First-principles data

compound	space group	method	result	experimental value
I₂Sc	P6₃mc	r2SCAN+rVV10	field gradient Vzz (Sc) -1.42 ×10²¹ V/m²; field gradient's asymmetry (Sc) 0.00; quadrupole coupling size (Sc) 7.54 MHz; highest NQR line (Sc) 1.62 MHz	-
Fr2KBr3	P-3m1	r2SCAN+rVV10	mean Bader basin volume (Fr) 45.6 Å³; mean Bader basin volume (K) 23.1 Å³; mean Bader basin volume (Br) 48.3 Å³	-
AlAsO₆V	P4₂nm	r2SCAN+U	mean electron mass 5.80 m_e	-
F₇ScSr₂	P2₁/c	DFT (r2SCAN)	elastic constant (C46) 2.1 GPa	-
Cs₂F₅NaOU	I4mm	hybrid DFT (HSE06)	theoretical least direct gap 3.66 eV	-
S₇Sc₂Y₃	Cm	DFT (r2SCAN)	resistivity times mean free path along worst axis 382 ×10⁻¹⁶ Ω m²	-
AuBaRhSb₂	P4/nmm	hybrid DFT (HSE06)	theoretical band gap 0.00 eV	-
As₄Co₃O₁₆Zn₃	P2₁/c	r2SCAN+U	energy above hull 37 meV/atom; density 4.81 g/cm³	-
Cu₂Ga₂S₃Te	C2	DFT (r2SCAN)	mean electron mass 0.17 m_e	-
CuInSSe	R3m	hybrid DFT (HSE06)	theoretical band gap with spin-orbit coupling 0.00 eV	CuInSSe (alloy, I-42d): band gap 1.2 eV
Nb₂NiO₆	C2/m	r2SCAN+U	energy above hull 65 meV/atom; density 5.55 g/cm³	-
GaHf₄Ni₁₅	P4/mmm	DFT (r2SCAN)	energy of formation -0.44 eV/atom	-
Mg4TiPt5	P4/mmm	DFT (r2SCAN)	nearest neighbours (Mg–Pt) 2.72 Å; nearest neighbours (Ti–Pt) 2.72 Å	-
Cu₂Zn(SO₃)₂·2H₂O	P2₁/c	DFT (r2SCAN)	hole mass (at 7° from a) 7.2 m_e; hole mass (along b) 22 m_e; hole mass (at 7° from the normal to the ab plane) 47 m_e	-
Cu₂La₂Sr	P4/mbm	DFT (r2SCAN)	volume 28.6 Å³/atom	-
MnZn₄	C2/m	DFT (r2SCAN)	volume 14.1 Å³/atom	-